* NaScSe2 (P-3m1): PBEsol on HSE06 bands + SOC μn (directional avg., T = 300 K) 14.45 cm² V⁻¹ s⁻¹, in-plane (basal) electron mobility at room temperature 19.82 cm² V⁻¹ s⁻¹, electron mobility along the c axis at room temperature 3.705 cm² V⁻¹ s⁻¹, hole mobility μh at room temperature (averaged over directions) 53.63 cm² V⁻¹ s⁻¹, μh in the basal plane at room temperature 75.98 cm² V⁻¹ s⁻¹, hole mobility along the c axis at room temperature 8.935 cm² V⁻¹ s⁻¹
* ScInN2 (P-4m2): PBEsol on HSE06 bands + SOC μn (directional avg., T = 300 K) 682.4 cm² V⁻¹ s⁻¹, in-plane (basal) electron mobility at room temperature 744.2 cm² V⁻¹ s⁻¹, electron mobility along the c axis at room temperature 558.7 cm² V⁻¹ s⁻¹, electron mobility along the stress direction at room temperature 558.7 cm² V⁻¹ s⁻¹, average μe perpendicular to the stress direction at room temperature 744.2 cm² V⁻¹ s⁻¹, hole mobility μh at room temperature (averaged over directions) 44.85 cm² V⁻¹ s⁻¹
* GaAlN2 (P4/nmm), at 10 GPa: PBEsol on HSE06 bands + SOC μn (directional avg., T = 300 K) 583.2 cm² V⁻¹ s⁻¹, in-plane (basal) electron mobility at room temperature 624.6 cm² V⁻¹ s⁻¹, electron mobility along the c axis at room temperature 500.3 cm² V⁻¹ s⁻¹, hole mobility μh at room temperature (averaged over directions) 156.3 cm² V⁻¹ s⁻¹, μh in the basal plane at room temperature 144.1 cm² V⁻¹ s⁻¹, hole mobility along the c axis at room temperature 180.5 cm² V⁻¹ s⁻¹; vs measured: Al0.5Ga0.5N (alloy, P63mc): electron mobility = 33.6 cm²/(V s) (film, doped, 1.4e+18 carriers per cm³, 295 K, Hall mobility, van der Pauw Hall effect), electron mobility = 74 cm²/(V s) (film, 4.4e+18 carriers per cm³, n-type, Si-In co-doped); Al0.5Ga0.5N (alloy, wurtzite, P63mc): hole mobility = 2.7 cm²/(V s) (film, 2.2e+17 carriers per cm³, p-type, Mg-doped, on AlN/sapphire template)
* SnGeSSe (R3m), +3% biaxial strain in the (0001) plane: PBEsol on HSE06 bands + SOC (remark: doubtful) μn (directional avg., T = 300 K) 234.9 cm² V⁻¹ s⁻¹, electron mobility at room temperature averaged over directions in the strained plane 209.9 cm² V⁻¹ s⁻¹, μe,⊥(300 K) along the strain-plane normal 284.9 cm² V⁻¹ s⁻¹, hole mobility μh at room temperature (averaged over directions) 309.3 cm² V⁻¹ s⁻¹, average hole drift mobility in the plane of strain at room temperature 258.9 cm² V⁻¹ s⁻¹, hole mobility perpendicular to the strained plane at room temperature 410.0 cm² V⁻¹ s⁻¹